Computed values

With r2SCAN+SOC, we obtain for anti-CdCl2-type diyttrium carbide (sheared by +1.5% between the [112̄0] and [11̄00] axes) a DOS within ~0.2 eV of E_F of 0.771 states/eV per atom and a mean carrier speed at the Fermi energy of 2.296 10⁵ m/s.
With MS-PBEl, we obtain for rutile-type ZrO2 (P42/mnm) (+1% biaxial strain in the (001) plane) a mean atomic volume of 13.2 Å³/atom. As measured, unstrained ZrO2 (P21/c) has a volume of 11.73 Å³/atom (298 K, diffraction).
Calculations on MgBaTe₂ (R3̄m, #166) with GLLB-SC yield an effective mass of electrons of 0.40 m0.
Calculations on lanthanum sesquisulfide (R3̄, #148) with HSE yield a mean atomic volume of 31.5 Å³/atom. Experimentally, La2S3 (Pnma) has a volume of 25.78 Å³/atom (diffraction).